* HfGeO4 in P-4m2: DFT-PBEsol mean atomic volume 10 Å³/atom [expt.: HfGeO4 (I41/a): volume 10.34 Å³/atom (diffraction)]
* tungsten molybdenum nitride (WMo₃N₂) in C2/m, no. 12, biaxially strained by +1% in the (010) plane: DFT-r2SCAN density of electronic states g(E) within roughly 0.4 eV on either side of the Fermi level 0.546 states/eV per atom, strain energy 3.838 meV atom⁻¹, avg. in-plane stress (+ = tension) 5.404 GPa
* HgZnSTe in P3m1, +1.5% biaxial strain in the (0001) plane, other dimensions held: DFT-r2SCAN strain energy 4.380 meV atom⁻¹, avg. in-plane stress (+ = tension) 1.728 GPa
* platinum cobalt boride (PtCoB₂) in I4̄m2, no. 119: DFT-r2SCAN density of electronic states g(E) within roughly 0.2 eV on either side of the Fermi level 0.263 states/eV per atom
* magnesium lead oxide (MgPbO₃) in R3c, no. 161: PBE0@PBE calculated bandgap 2.4 eV
* gallium tantalum oxide (GaTaO₄) in Cmc2₁, no. 36, biaxially strained by +1% in the (010) plane: DFT-PBE calculated minimum direct band gap 2.501 eV
* barium strontium fluoride (BaSrF₄) in P4/mmm, no. 123, biaxially strained by +2% in the (100) plane: GW (G₀W₀@PBE) calculated minimum direct band gap 9.510 eV
* Mn-Fe-Co-Ni compound MnFeCo₃Ni₃ in P4mm, no. 99: DFT-PBE calculated bandgap 0.0 eV